LDA+U gives K2MnF5 in P4/mmm (remark: not the ground state) a largest on-site spin moment of 3.730 Bohr magnetons.

Experimentally, LaSF (P4/nmm) has a volume of 19.09 Å³/atom (diffraction). PET-MAD-S 1.6 (machine-learned potential) predicts that PbFCl-type LaSF has a V/N of 19.1 Å³/atom.

hybrid DFT (HSE06) predicts that Sr3Sb2P in P-62m has a calculated bandgap energy of 0.48 eV.

DFT (PBEsol) predicts that Ca2In6Cd in P-3m1 (on the lattice of Sr2In6Cd) has a density of states within about 0.2 eV of the Fermi energy of 0.416 states/eV per atom.

rVV10 predicts that Mo2Se3Te in R3m has a V/N of 22.5 Å³/atom.

SevenNet-l3i5 (machine-learned potential) gives Ge9Si7 in P3m1 a ΔH_f of 0.02 eV/atom.

In the lab, K2PtBr6 (Fm-3m) shows a density of 4.66 g/cm³. DFT (PBEsol) predicts that K2PtBr6 in P4/mnc has a crystal density of 4.688 g/cc, a ⟨d_NN⟩ of 2.677 Å, a unit cell dimension a of 7.048 Å, a lattice parameter c of 10.73 Å and an average distance from the Br site to its first coordination shell of 2.475 Å.

DFT (PBEsol) predicts that BeNa2GeO4 in I-4 has a bulk modulus of 86 GPa.

hybrid DFT (HSE06) gives Co3GaGe2 in P6/mmm a calculated bandgap energy of 0.00 eV.

MN15-L predicts that Al3B3Sb4As2 in P3m1 (-2.4% biaxial strain in the (0001) plane, other dimensions held) has a density of states within about 0.4 eV of the Fermi energy of 0.115 states/eV per atom.

DFT (PBEsol) gives Y2Si2O7 in P21/m (remark: doubtful) a hole eff. mass (directional harmonic avg.) of 4.237 m_e.

EAM (force field) predicts that FeAu5 in C2/m has a V/N of 16.0 Å³/atom.

hybrid DFT (HSE06) predicts that Cd2Zn4S2TeSe3 in Cm (+2% uniaxial strain along [001]) has a unit cell dimension a of 21.47 Å, a lattice parameter b of 4.097 Å, a lattice parameter c of 7.289 Å, a crystal density of 5.059 g/cc, a ⟨d_NN⟩ of 2.451 Å and a shortest bond length from Se to its first coordination sphere of 2.458 Å.

DFT (PBEsol) predicts that YScSe in P4/nmm (+0.8% biaxial strain in the (001) plane) has a density of states within about 0.2 eV of the Fermi energy of 0.811 states/eV per atom, a total energy per atom referenced to zero strain of 1.309 meV/atom and a mean in-plane stress (negative in compression) of 1.319 GPa.

DFT (PBEsol) predicts that Sc2FeSn4Ge2 in I4/mmm has a bulk modulus of 82 GPa.

DFT (r2SCAN) predicts that Mo4Ru6CoNi in Cm (-0.75% uniaxial strain along [001]) has a unit cell dimension a of 26.15 Å, a lattice parameter b of 2.731 Å, a lattice parameter c of 4.675 Å, a crystal density of 11.20 g/cc, a ⟨d_NN⟩ of 2.615 Å and a shortest bond length from Ru to its first coordination sphere of 2.533 Å.

TASK gives Sc2ZrPd in P4/mmm (+0.5% biaxial strain in the (001) plane) an average v_F of 3.323 10⁵ m/s.

rVV10 gives C7H4Cl2O in P21 (-1.5% biaxial strain in the (001) plane) a conduction-band effective mass of 2.99 m_e.

hybrid DFT (HSE06) gives Fe3As2O8 in P-1 (-1% biaxial strain in the (001) plane) a calculated bandgap energy of 2.39 eV.

DFT (PBEsol) predicts that MgHg3Se4 in Pc (-1% uniaxial strain along [001]) has a total energy per atom referenced to zero strain of 0.319 meV/atom and a σ (uniaxial, tension positive) of -0.366 GPa.

DFT (PBEsol) gives cubic inverse perovskite Ca3GeO (at 2 GPa) a reflectance at 589 nm of 37.49 %, a n at 589 nm of 3.296, an optical extinction coefficient at a wavelength of 589 nm of 1.624, a n at 193 nm of 1.176 and an optical extinction coefficient at a wavelength of 193 nm of 1.446.

rMS-RPBEl predicts that Ir4Zn3In3 in P2/m (remark: doubtful: the cell isn't fully relaxed) has a ΔH_f of -0.01 eV/atom.

In experiments on GeF4 (I-43m), the volume is 16.50 Å³/atom (diffraction). HSE06+D3 predicts that GeF4 in I-43m (remark: doubtful: two programs disagree under rev-vdW-DF2) has a V/N of 16.4 Å³/atom.

PET-MAD-S 1.6 (machine-learned potential) gives Sr2Pd3AuBi4 in P-4m2 a V/N of 26.1 Å³/atom.